La2S3 [Pnma] / LAK / theoretical VBM–CBM gap: 1.68 eV; vs measured: La2S3 (phase not stated): band gap 2.77 eV
Fe₂Mo₃O₈ [P6₃mc] / r2SCAN+U / theoretical VBM–CBM gap: 1.56 eV; vs measured: band gap 1.0 eV (polar hexagonal A2Mo3O8 (kamiokite type), single crystal, optical transmittance)
EuIG (Eu₃Fe₅O₁₂) / r2SCAN+D3 / theoretical VBM–CBM gap: 0.20 eV
YIG (Y₃Fe₅O₁₂) / HSE06 hybrid DFT / theoretical VBM–CBM gap: 3.21 eV; vs measured: band gap 2.8 eV
orthorhombic perovskite SmScO₃ / r2SCAN meta-GGA / effective isotropic shear modulus μ: 89.4 GPa / Young's modulus of a randomly oriented polycrystal: 230 GPa / effective isotropic Poisson ratio: 0.284 / elastic modulus C11: 314 GPa / elastic modulus C12: 122 GPa / elastic modulus C13: 132 GPa
Mg3Al2Si3O12 [Ia-3d] / HSEsol / volume: 9.2 Å^3/atom; vs measured: volume 9.40 Å³/atom (298 K, diffraction)
NaSmP₂S₆ [P2₁/c] / PBE+D3 (remark: 4f levels left out) / theoretical VBM–CBM gap: 2.74 eV
infinite-layer LaNiO₂ / r2SCAN+D3 / volume: 13.0 Å^3/atom
Na2ZnGe2Se6 [I4/mcm] / HSEsol / volume: 25.6 Å^3/atom; vs measured: volume 25.62 Å³/atom (293 K, diffraction)
chalcopyrite AgFeSe₂ / RPBE / a-axis lattice constant: 6.012 Å / length of lattice vector c: 11.220 Å
CsNO₃-II / revPBE (remark: it relaxed far from the starting structure) / formation energy from the elements: -0.88 eV per atom; vs measured: formation enthalpy -506.1 kJ/mol (298.15 K, National Bureau of Standards evaluation of thermochemical measurements)
CsCl-type NiGa / HSE06+D3 / volume: 11.5 Å^3/atom; vs measured: volume 12.09 Å³/atom (diffraction)
witherite (BaCO₃) / DFT (PBE) / volume: 15.8 Å^3/atom; vs measured: volume 15.19 Å³/atom (diffraction)
cubic NiO / BEEF-vdW (remark: without LO-TO splitting) / highest-frequency Γ mode without LO–TO splitting: 325 cm^-1; vs measured: highest zone-centre phonon 399 cm⁻¹ (at room temperature, by infrared reflectivity, on a single crystal)
CsErZnTe₃ [Cmcm] / optB86b-vdW / a-axis lattice constant: 4.354 Å / unit-cell edge length b: 16.703 Å / length of lattice vector c: 11.525 Å; vs measured: a = 4.36, b = 16.706, c = 11.534 Å (153 K, diffraction, on the paper's own axes)
KPb₂Cl₅ [P2₁/c], on the r2SCAN+rVV10 structure / G₀W₀@r2SCAN, plus r2SCAN's shift by spin-orbit coupling (remark: it relaxed far from the starting structure) / theoretical direct gap Eg^dir: 5.07 eV; vs measured: band gap 4.79 eV (monoclinic)